Computed values

A (010) slab of orthorhombic PtPdGe₂ in Pmc2₁, No. 26 (12.3 Å thick) was studied in AM05, where its electron work function equals 4.57 eV. Within PBEsol, orthorhombic PtPdAlZn in Fmmm, No. 69 is found to have a formation energy of -0.76 eV atom⁻¹. A (101̄0) slab of wurtzite cadmium telluride in P6₃mc, No. 186 (16.2 Å thick) was studied in PBE, where its electron affinity χ equals 4.24 eV. As measured, CdTe (F-43m) has an electron affinity of 4.28 eV (p-type). Within r2SCAN, a (0001) slab of beta-silicon nitride (4.4 Å thick) is found to have a computed bandgap energy of 1.59 eV. As measured, bulk Si3N4 (Fd-3m) has a band gap of 4.85 eV (powder, soft X-ray emission and absorption). The point defect Ba_Rb in bcc rubidium (1 of 32 replaced) was studied in r2SCAN, where its DOS within ~0.4 eV of E_F equals 0.923 states/eV per atom. Within PBEsol, the (111) surface of alpha-Sn in Fd-3m (7.6 Å film, hydrogen-capped) is found to have an electron affinity χ of 4.38 eV. The neutral point defect Vac_Sb in tetragonal antimony oxybromide in P4/nmm, No. 129 (24-site supercell) was studied in PBE+D3(BJ) (remark: doubtful), where its net magnetic moment of the simulation cell (spin only) equals 0.289 Bohr magnetons and its maximum local spin moment equals 0.030 Bohr magnetons. A (110) slab of zinc-blende gallium bismuthide in F4̄3m, No. 216 (9.1 Å thick) was studied in PBE, where its surface energy equals 0.31 J m-2.